First-principles data

CrFe3 (R-3m)
functional: DFT-PBE
remark: not the ground state
theoretical energy band gap: 0.00 eV

ScInN₂ (P3m1, no. 156)
functional: GW (G₀W₀@PBE)
theoretical energy band gap: 2.12 eV

TlCuAsCl (P3m1, no. 156), under an applied pressure of 2 GPa
functional: DFT (LDA)
theoretical energy band gap: 0.00 eV

hexagonal zinc telluride (P6₃mc, no. 186)
functional: PBE0
theoretical energy band gap: 2.67 eV
expt.: ZnTe (P63mc): band gap 2.3 eV (nanostructure, micro-photoluminescence of single nanowires at room temperature)

Ga₃InO₆ (Cm, no. 8), (100) in-plane biaxial strain of -2.4%
functional: DFT (LDA)
theoretical energy band gap: 1.71 eV
expt.: In0.5Ga1.5O3 (alloy, monoclinic beta-Ga2O3 type (dominant), C2/m): band gap 4.55 eV (film)

SnZnPAs (Pmm2, no. 25), -1% uniaxial deformation along [010]
functional: DFT-PBEsol
theoretical energy band gap: 0.00 eV

VHfC (P3m1, no. 156)
functional: DFT-PBE
theoretical energy band gap: 0.00 eV

HfSiO4 (I-4m2)
functional: GW (G₀W₀@PBE)
theoretical energy band gap: 6.09 eV
expt.: HfSiO4 (amorphous): band gap 6.0 eV